Simulation summary

Ba2TiMnO6 (P4/mmm, No. 123) by PET-OMat-S (machine-learned potential) (remark: not the ground state; without LO-TO splitting) -> highest optical phonon frequency at Γ 573 cm^-1
TaSiC2 (P63mc, No. 186) by PBE (remark: without LO-TO splitting) -> highest optical phonon frequency at Γ 692 cm^-1
alpha-tin (Fd-3m, No. 227), under uniaxial strain of -0.8% in the [001] direction by PET-OMAD-S (machine-learned potential) (remark: without LO-TO splitting) -> highest optical phonon frequency at Γ 185 cm^-1 [lab value: Sn (diamond cubic (alpha-Sn), Fd-3m): highest zone-centre phonon = 198 cm⁻¹ (film, 300 K, Raman spectroscopy)]
ordered PbS0.75Se0.25 (R-3m, No. 166), under uniaxial strain of -2.4% in the [0001] direction by PET-MAD-S 1.6 (machine-learned potential) (remark: without LO-TO splitting) -> highest optical phonon frequency at Γ 236 cm^-1